Compound; Space group; System; Method; Remark; Result; experiment
WNi2Al; Fm-3m; -; PW91; -; "D(E) averaged from about 0.2 eV below to about 0.2 eV above E_F 0.667 states/eV per atom; average electron speed at the Fermi level 3.840 10⁵ m/s"; -
defect chalcopyrite HgGa2Se4; I-4; +0.75% uniaxial strain along [001]; CHGNet 0.3.0+D3(BJ) (machine-learned potential); -; volume 25.4 Å^3/atom; -
HfTaNbN3; Cm; -; r2SCAN; -; D(E) averaged from about 0.4 eV below to about 0.4 eV above E_F 0.319 states/eV per atom; -
FeNi; C2/m, monoclinic; +1.5% (100) biaxial strain; r2SCAN; -; "D(E) averaged from about 0.2 eV below to about 0.2 eV above E_F 0.736 states/eV per atom; average electron speed at the Fermi level 3.620 10⁵ m/s; spin polarization near E_F -61.38 %; maximum spin magnetic moment on a single atom 2.960 Bohr magnetons"; unstrained Fe0.5Ni0.5 (alloy, Fm-3m): ordered moment = 2.54 μB (single crystal, for Fe, 300 K, disordered, neutron scattering)
HfLi8O6; R-3, rhombohedral; -1% (0001) biaxial strain; PET-OMat-S (machine-learned potential); -; volume 8.9 Å^3/atom; -
BeAu2; I4/mmm; -; PBEsol; -; volume 14.0 Å^3/atom; -
Sr2MgMoO6; I4/m; +2.4% uniaxial strain along [100]; PET-OMat-S (machine-learned potential); -; volume 12.8 Å^3/atom; unstrained Sr2MgMoO6 (P-1): volume = 12.27 Å³/atom (diffraction)
BaO; P4/nmm, tetragonal; -; LDA; -; calculated min. direct gap 3.442 eV; BaO (NaCl type, Fm-3m): smallest direct gap = 3.98 eV (single crystal, 2 K, direct gap at X point)
SSe3TaW; P3m1, trigonal; -2.4% (11-20) biaxial strain; rVV10; -; "D(E) averaged from about 0.2 eV below to about 0.2 eV above E_F 0.426 states/eV per atom; ΔE vs. the undeformed cell 9.143 meV atom⁻¹; average in-plane stress (σ_xx + σ_yy)/2 (tensile > 0) -2.971 GPa"; -
O6Pb2SSe; Pm, monoclinic; -; HSE06@PBE; -; calculated min. direct gap 4.128 eV; -
HfO6Zr2; Immm, orthorhombic; external pressure of 4 GPa; PBEsol; -; calculated band gap E_g 3.43 eV; -
Cd2GeO6Sn; R3, rhombohedral; +0.8% (0001) biaxial strain; LDA; doubtful; harmonic average of the effective mass of holes over crystal directions 2.491 m_e; -
CN2Ti3; Immm, orthorhombic; -2.4% (010) biaxial strain; r2SCAN; -; calculated band gap E_g 0.00 eV; -
Ge7Pb; P3m1, trigonal; -; r2SCAN; -; D(E) averaged from about 0.2 eV below to about 0.2 eV above E_F 0.120 states/eV per atom; -
Sb2SiSn; R3m, rhombohedral; -; PBE+D3(BJ); -; ΔH_f 0.26 eV/atom; -
Co3Ni2Si10; C2/m; -1% uniaxial strain along [100]; PET-OMat-S (machine-learned potential); -; "ΔE vs. the undeformed cell 0.702 meV atom⁻¹; axial stress under uniaxial loading (tensile positive) -1.775 GPa"; -
Bi2S3; -; sheet, -1% biaxial strain in its plane; PBEsol+D3(BJ); -; calculated min. direct gap 1.495 eV; -
GeSi; P6_3/mmc, hexagonal; under uniaxial strain of +2.4% in the [11-20] direction; GFN1-xTB (tight binding); -; "ΔE vs. the undeformed cell 4.193 meV atom⁻¹; axial stress under uniaxial loading (tensile positive) 2.380 GPa"; -
Al10TaW; P312, trigonal; -; PBE; doubtful; D(E) averaged from about 0.4 eV below to about 0.4 eV above E_F 0.284 states/eV per atom; -
Cd2MgSe4Zn; Imm2, orthorhombic; -; PET-OMat-S (machine-learned potential); -; "G_Hill 18.01 GPa; polycrystalline Young's modulus (Hill) 47.83 GPa; highest Γ-point phonon frequency of the simulation cell 281.4 1/cm; relative energy vs. Amm2 ordering 5.357 meV atom⁻¹; VRH Poisson's ratio 0.328; longitudinal sound speed in the polycrystalline material 3.846 km/s"; -
GaO4Sb; P3_121, trigonal; -; PBE; -; volume 16.5 Å^3/atom; -
Ge2Nb; I4/mmm, tetragonal; external pressure of 3 GPa; PET-OMAD-S (machine-learned potential); -; lowest optical-branch frequency at the BZ center (negative for an imaginary mode) 167.9 1/cm; -
Cd2Cl6Zn; C2/m, monoclinic; +0.8% (010) biaxial strain; LDA; -; "ΔE vs. the undeformed cell 0.501 meV atom⁻¹; average in-plane stress (σ_xx + σ_yy)/2 (tensile > 0) 0.445 GPa"; -
AlCr4CuS8; F-43m, cubic; external pressure of 4 GPa; SCAN; -; magnetization M 0.86 μB/atom; -